Simulation summary

Crystal & Space group & Case & Method & Remark & Result & expt. \\
\hline
Bi25GaO39 & P1 & - & DFT-HSE06 & - & computed band gap 3.5 eV & - \\
Ag2MgGeS4 & I-4 & - & DFT-r2SCAN & - & bulk modulus 60 GPa & - \\
Mg6GaGe2 & Immm & - & DFT-r2SCAN & - & bulk modulus 52 GPa & - \\
CaPtF6 & R-3 & - & an optimally tuned hybrid (PBE-based, with a spin-orbit correction) & - & computed excess of the least direct gap over the band gap, by the optimally tuned hybrid 0.07 eV & - \\
K2WO4 & C2/m & - & DFT-HSE06 & - & computed least direct gap 6.40 eV; computed band gap with spin-orbit coupling 6.20 eV & - \\
DyZnPO & R-3m & - & DFT-HSE06 & 4f levels left out & computed band gap 1.9 eV & - \\
SbAsTe3 & C2/m & - & HSE06 with spin-orbit coupling & - & excess of the least direct gap over the band gap by HSE06 with spin-orbit coupling 0.27 eV; narrowing of HSE06's band gap by spin-orbit coupling 0.19 eV & - \\
Zn8Ge4Si4P15N & P1 & - & r2SCANh & - & formation energy -0.3 eV/atom & - \\
FeTi2O5 & C2/c & - & r2SCAN+U & - & net magnetic moment 0.0 μB/atom & - \\
UAs2 & P4/nmm & - & r2SCAN+rVV10 & - & bulk modulus 92 GPa & bulk modulus = 101 GPa (tetragonal anti-Cu2Sb type, powder, energy-dispersive X-ray diffraction under pressure) \\
Sr2ErBiO6 & P21/c & - & DFT-HSE06 & - & density 7.39 g/cm³; energy above competing phases -47 meV/atom & - \\
KLaCuTe4 & P4/nmm & - & r2SCAN+rVV10 & - & formation energy -1.0 eV/atom & - \\
Cu16Fe8IrSi7Se32 & C2 & - & DFT-r2SCAN & - & net magnetic moment 0.0 μB/atom & - \\
Ca3Be2Si4 & P-62m & - & DFT-r2SCAN & - & bulk modulus 69 GPa & - \\
Mg3MoO6 & R3 & - & DFT-HSE06 & - & bulk modulus in HSE06 143 GPa; shear modulus in HSE06 75 GPa; Young's modulus in HSE06 191 GPa & - \\
Ca3Ga2Ge4O14 & C2 & (20-1) surface & DFT-r2SCAN & - & surface energy 1.1 J/m2 & - \\
La3B2N4 & Immm & no spin & DFT-r2SCAN & - & density 6.40 g/cm³; cohesive energy 6.33 eV/atom; states at Fermi level 0.117 per eV per atom & La3B2N4 (orthorhombic, Immm): density = 6.42 g/cm³ (calculated from X-ray cell, X-ray diffraction) \\
CuSn2As3 & Cc & - & DFT-r2SCAN & - & volume 26 Å³/atom & - \\
Zr3Si & P42/n & (120) surface & DFT-PBEsol & - & surface energy 2.0 J/m2 & - \\
chalcopyrite BeSnAs2 & I-42d & - & DFT-r2SCAN & - & density-of-states mass of the electrons 0.64 mₑ; density-of-states mass of the holes 0.75 mₑ; mean hole mass in r2SCAN 0.32 mₑ; electrons' least distance to the next band, among the states near their edge 0.11 eV; electron mass in the lightest direction 0.23 mₑ; electron mass in the heaviest direction 1.34 mₑ & - \\
CdC6O4N10H8 & C2/c & - & r2SCAN+rVV10 & - & shear modulus 8 GPa; Young's modulus 21 GPa & - \\
CuV5O12 & C2/m & - & r2SCAN+U & - & formation energy -2.2 eV/atom & - \\
KBaBiWO6 & F-43m & - & the study of doping limits (r2SCAN, against HSE06's band edges) & - & p-type doping limit above the valence-band top 1.09 eV & - \\
TaSi15C16 & Cm & - & DFT-r2SCAN & - & largest atomic moment 0.25 μB; magnetisation 0.00 T; lead of parallel spins over the best other order -11 meV per magnetic atom & - \\
In2Se2S & I41md & - & DFT-r2SCAN & - & density 4.09 g/cm³; energy above competing phases 53 meV/atom; cohesive energy 3.23 eV/atom & - \\
VFe3Al2 & Cmmm & - & DFT-r2SCAN & - & volume 12 Å³/atom & - \\
MgP2 & P4_12_12 & - & DFT-r2SCAN & - & net magnetic moment 0.0 μB/atom & - \\
half-Heusler ZrCoSb & F-43m & (111) surface, no spin & DFT-r2SCAN & may be polar & surface energy 1.9 J/m2 & - \\
spinel CdAl2O4 & - & - & evGW0 from r2SCAN & - & least direct gap by evGW0 5.72 eV & - \\
Li3Ba2NbN4 & C2/c & - & r2SCAN+rVV10 & - & net magnetic moment 0.0 μB/atom & - \\
ZrIrZn & Cmcm & - & DFT-r2SCAN & - & volume 17 Å³/atom & - \\
Laves phase CsBi2 & Fd-3m & (210) surface & r2SCAN+rVV10 & - & work function 3.0 eV & - \\